Simulation summary

Sn4S5Se3 [Cm] by MACE-MPA-0 (machine-learned potential) (remark: without LO-TO splitting) -> highest phonon wavenumber at q = 0 (without LO–TO splitting) 290 1/cm
brookite TiO2 [Pbca], +3% biaxial strain in the (100) plane by DFT-r2SCAN (remark: without LO-TO splitting) -> highest phonon wavenumber at q = 0 (without LO–TO splitting) 819 1/cm [experiment: unstrained TiO2 (rutile, P42/mnm): highest zone-centre phonon = 826 cm⁻¹ (Raman)]
WPt$_3$ [I4/mmm] by EAM (force field) (remark: without LO-TO splitting) -> highest phonon wavenumber at q = 0 (without LO–TO splitting) 154 1/cm
InAlPSb [P-4m2] by DFT-PBEsol (remark: without LO-TO splitting) -> highest phonon wavenumber at q = 0 (without LO–TO splitting) 371 1/cm
GaS, sheet by PET-OMat-S (machine-learned potential) (remark: without LO-TO splitting) -> highest phonon wavenumber at q = 0 (without LO–TO splitting) 346 1/cm
rutile SnO$_2$, -1.5% uniaxial strain along [001] by DFT (LDA) (remark: without LO-TO splitting) -> highest phonon wavenumber at q = 0 (without LO–TO splitting) 752 1/cm [experiment: unstrained SnO2 (rutile, P42/mnm): highest zone-centre phonon = 782 cm⁻¹ (single crystal, B2g)]
MoCoSi [F-43m] by DFT-r2SCAN (remark: without LO-TO splitting) -> highest phonon wavenumber at q = 0 (without LO–TO splitting) 323 1/cm
W$_2$CoPt [Pmm2] by SevenNet-l3i5 (machine-learned potential) (remark: without LO-TO splitting) -> highest phonon wavenumber at q = 0 (without LO–TO splitting) 205 1/cm